Simulation summary

According to HSE06, Ba2CaTi3O9 (Cmmm) has a calculated min. direct gap of 3.424 eV.

At the MACE-MPA-0+D3(BJ) (machine-learned potential) level, MnZn4S5 (No. 156) (-2.4% (11-20) biaxial strain, out-of-plane dimension fixed) shows an energy difference ΔE with respect to the unstrained lattice of 12.67 meV atom⁻¹ and a ⟨σ∥⟩ (tension positive) of -4.519 GPa.

At the PBEsol level, rhombohedral perovskite CsGeBr3 (+1.5% shear deformation between [0001] and [11-20]) shows a hole effective mass mh* harmonically averaged over directions of 0.052 m0, an energy difference ΔE with respect to the unstrained lattice of 0.271 meV atom⁻¹ and a τ_shear of 0.174 GPa.

At the PBEsol level, InS (No. 194) shows a volume of 21.7 Å^3/atom. Experiment gives InS (Pnnm) a volume of 23.29 Å³/atom (diffraction).

According to LAK, ZrSiO4 (No. 115) (same cell size and shape as ZrTiO4) has an average electron effective mass of 0.31 m0.

At the PBEsol level, PdNiSi (No. 189) (+4.5% strain applied along the [0001] axis) shows a mean strain normal to the load axis of -1.842 %.

According to vdW-DF2, W2MoO9 (No. 65) (-0.75% strain applied along the [010] axis) has a calculated min. direct gap of 0.971 eV.

At the PBE level, K3MoBr6 (No. 225) shows a maximum local spin moment of 2.550 μB.

At the PBEsol level, GeSi3O8 (No. 71) (-4.5% strain along [010], no Poisson relaxation) shows a uniaxial stress σ (positive in tension) of -32.43 GPa.

According to PBE, Co3Mn (No. 221) (biaxially strained by +1% in the (001) plane) (remark: doubtful) has a near-Fermi-level density of states (DOS, window half-width ≈ 0.2 eV) of 2.085 states/eV per atom, a Fermi-surface average of vF of 2.035 10⁵ m/s, an energy difference ΔE with respect to the unstrained lattice of 2.690 meV atom⁻¹ and a ⟨σ∥⟩ (tension positive) of 4.003 GPa.

According to r2SCAN, Ge3C (No. 156) has a heat of formation of 0.57 eV per atom.

At the rigid-ion Morse (force field) level, MgZnO2 (P3m1) (+1% biaxial strain in the (0001) plane) shows an energy difference ΔE with respect to the unstrained lattice of 1.022 meV atom⁻¹ and a ⟨σ∥⟩ (tension positive) of 1.327 GPa.